## monoclinic ScTi3N4 [No. 12]
DFT-r2SCAN results
calculated band gap: 0.0 eV

## orthorhombic BaSnO2 [No. 59]
r2SCAN+rVV10 results
calculated band gap: 1.5 eV

## monoclinic zirconium molybdate [No. 15]
r2SCAN+rVV10 results
calculated band gap: 3.3 eV

## monoclinic NaMnGe2O6 [No. 15]
r2SCAN+U results
calculated band gap: 1.2 eV

## monoclinic Bi2Ge2O7 [No. 12]
DFT-HSE06 results
calculated band gap: 3.2 eV

## CaTi3N [P4/mmm]
DFT-HSE06 results
calculated band gap: 0.0 eV

## triclinic Ag16BeAl8B7S31F [No. 1], no spin
B3LYP results
calculated band gap: 3.2 eV

## rhombohedral thallium bismuth telluride [No. 166]
DFT-HSE06 results
calculated band gap: 0.7 eV

## tetragonal CuIn3P2Te2 [No. 115]
DFT-HSE06 results
calculated band gap: 0.8 eV

## tetragonal Hg4BeSe5 [No. 82]
HSE06+D3 results
calculated band gap: 0.7 eV

## monoclinic Pr4Sb3Se [No. 13]
DFT-r2SCAN results
remark: 4f levels left out
calculated band gap: 0.0 eV

## hexagonal KCd(CO3)F [No. 188]
DD-r2SCANH with spin-orbit coupling results
calculated band gap: 7.5 eV
measured: KCd(CO3)F (P-6m2): optical gap 5.11 eV (powder, diffuse reflectance)